First-principles data

[r²SCAN] double perovskite barium indium niobate: highest vibration at Γ, without the longitudinal shift = 798 cm⁻¹, strongest Raman line between 120 and 400 cm⁻¹ = 383 cm⁻¹, scattering efficiency of the strongest Raman line between 120 and 400 cm⁻¹ = 51.1 10⁻⁹ per cm and steradian, scattering efficiency of all the Raman lines between 120 and 400 cm⁻¹, longitudinal ones aside = 51.1 10⁻⁹ per cm and steradian, share of the strongest Raman line between 120 and 400 cm⁻¹ in the spectrum's area = 29 %
[r²SCAN] RaGaBO4 (space group I-4): highest vibration at Γ, without the longitudinal shift = 915 cm⁻¹, frequency of the strongest infrared line = 806 cm⁻¹, share of the strongest infrared line in the strength of all = 51 %, strength of the strongest infrared line = 3164 km/mol per formula unit, strength per volume of all the infrared lines = 62.09 km/mol per Å³
[r²SCAN] KNbO3 (space group R3): highest vibration at Γ, without the longitudinal shift = 855 cm⁻¹, scattering efficiency of the strongest Raman line between 120 and 400 cm⁻¹ = 1076.1 10⁻⁹ per cm and steradian, scattering efficiency of all the Raman lines between 120 and 400 cm⁻¹, longitudinal ones aside = 4011.7 10⁻⁹ per cm and steradian, share of the strongest Raman line between 120 and 400 cm⁻¹ in the spectrum's area = 12 % [experiment: KNbO3 (orthorhombic perovskite, Amm2): highest zone-centre phonon 601 cm⁻¹ (ceramic, Raman)]
[r²SCAN] CaNiH3 (space group Pm-3m): highest vibration at Γ, without the longitudinal shift = 1179 cm⁻¹, lowest optical vibration = 197 cm⁻¹, frequency of H in step with its own copies = 994 cm⁻¹
[r²SCAN] scheelite-type yttrium orthovanadate (space group I4_1/a): highest vibration at Γ, without the longitudinal shift = 847 cm⁻¹, strongest Raman line between 120 and 400 cm⁻¹ = 349 cm⁻¹, scattering efficiency of the strongest Raman line between 120 and 400 cm⁻¹ = 301.9 10⁻⁹ per cm and steradian, scattering efficiency of all the Raman lines between 120 and 400 cm⁻¹, longitudinal ones aside = 822.2 10⁻⁹ per cm and steradian, share of the strongest Raman line between 120 and 400 cm⁻¹ in the spectrum's area = 19 % [experiment: highest zone-centre phonon 829.4 cm⁻¹ (Raman scattering)]
[r²SCAN] Li2SrMg2Si2 (space group R-3m): highest vibration at Γ, without the longitudinal shift = 417 cm⁻¹, lowest optical vibration = 93 cm⁻¹, root-mean-square frequency of the vibrations = 253 cm⁻¹
[r²SCAN] CaCu2Cd3 (space group P6/mmm): highest vibration at Γ, without the longitudinal shift = 208 cm⁻¹, lowest optical vibration = 43 cm⁻¹, frequency of Ca in step with its own copies = 125 cm⁻¹
[r²SCAN] O3-sodium cobalt oxide (space group R-3m): highest vibration at Γ, without the longitudinal shift = 600 cm⁻¹, frequency of the strongest infrared line = 548 cm⁻¹, share of the strongest infrared line in the strength of all = 80 %, strength of the strongest infrared line = 1230 km/mol per formula unit, strength per volume of all the infrared lines = 41.29 km/mol per Å³ [experiment: highest zone-centre phonon 586 cm⁻¹ (powder, Raman scattering)]
[r²SCAN] Rb2LiYBr6 (space group I4/m): highest vibration at Γ, without the longitudinal shift = 226 cm⁻¹, strongest Raman line between 120 and 400 cm⁻¹ = 175 cm⁻¹, scattering efficiency of the strongest Raman line between 120 and 400 cm⁻¹ = 60.1 10⁻⁹ per cm and steradian, scattering efficiency of all the Raman lines between 120 and 400 cm⁻¹, longitudinal ones aside = 65.6 10⁻⁹ per cm and steradian, share of the strongest Raman line between 120 and 400 cm⁻¹ in the spectrum's area = 27 %
[r²SCAN] Li2MgGeS4 (space group I-4): highest vibration at Γ, without the longitudinal shift = 385 cm⁻¹, strongest Raman line between 120 and 400 cm⁻¹ = 364 cm⁻¹, scattering efficiency of the strongest Raman line between 120 and 400 cm⁻¹ = 489.7 10⁻⁹ per cm and steradian, scattering efficiency of all the Raman lines between 120 and 400 cm⁻¹, longitudinal ones aside = 1039.9 10⁻⁹ per cm and steradian, share of the strongest Raman line between 120 and 400 cm⁻¹ in the spectrum's area = 46 %
[r²SCAN] Th2ScSi6 (space group P6/mmm): highest vibration at Γ, without the longitudinal shift = 456 cm⁻¹, lowest optical vibration = 33 cm⁻¹, frequency of Sc in step with its own copies = 117 cm⁻¹
[r²SCAN] LaRu2B2 (space group Fddd): highest vibration at Γ, without the longitudinal shift = 728 cm⁻¹, lowest optical vibration = 80 cm⁻¹, frequency of La in step with its own copies = 102 cm⁻¹
[r²SCAN] sodium lanthanum titanate (space group R3): highest vibration at Γ, without the longitudinal shift = 831 cm⁻¹, strongest Raman line between 120 and 400 cm⁻¹ = 202 cm⁻¹, scattering efficiency of the strongest Raman line between 120 and 400 cm⁻¹ = 1593.5 10⁻⁹ per cm and steradian, scattering efficiency of all the Raman lines between 120 and 400 cm⁻¹, longitudinal ones aside = 5048.8 10⁻⁹ per cm and steradian, share of the strongest Raman line between 120 and 400 cm⁻¹ in the spectrum's area = 20 %
[r²SCAN] KSnSb (space group P63mc): highest vibration at Γ, without the longitudinal shift = 179 cm⁻¹, frequency of the strongest infrared line = 115 cm⁻¹, share of the strongest infrared line in the strength of all = 43 %, strength of the strongest infrared line = 86 km/mol per formula unit, strength per volume of all the infrared lines = 1.83 km/mol per Å³
[r²SCAN] Co2H (space group Pn-3m): highest vibration at Γ, without the longitudinal shift = 1521 cm⁻¹, lowest optical vibration = 118 cm⁻¹, frequency of H in step with its own copies = 1478 cm⁻¹
[r2SCAN+rVV10] magnesium bromide (space group Fd-3m): highest vibration at Γ, without the longitudinal shift = 315 cm⁻¹, strongest Raman line between 120 and 400 cm⁻¹ = 156 cm⁻¹, scattering efficiency of the strongest Raman line between 120 and 400 cm⁻¹ = 164.5 10⁻⁹ per cm and steradian, scattering efficiency of all the Raman lines between 120 and 400 cm⁻¹, longitudinal ones aside = 198.9 10⁻⁹ per cm and steradian, share of the strongest Raman line between 120 and 400 cm⁻¹ in the spectrum's area = 80 %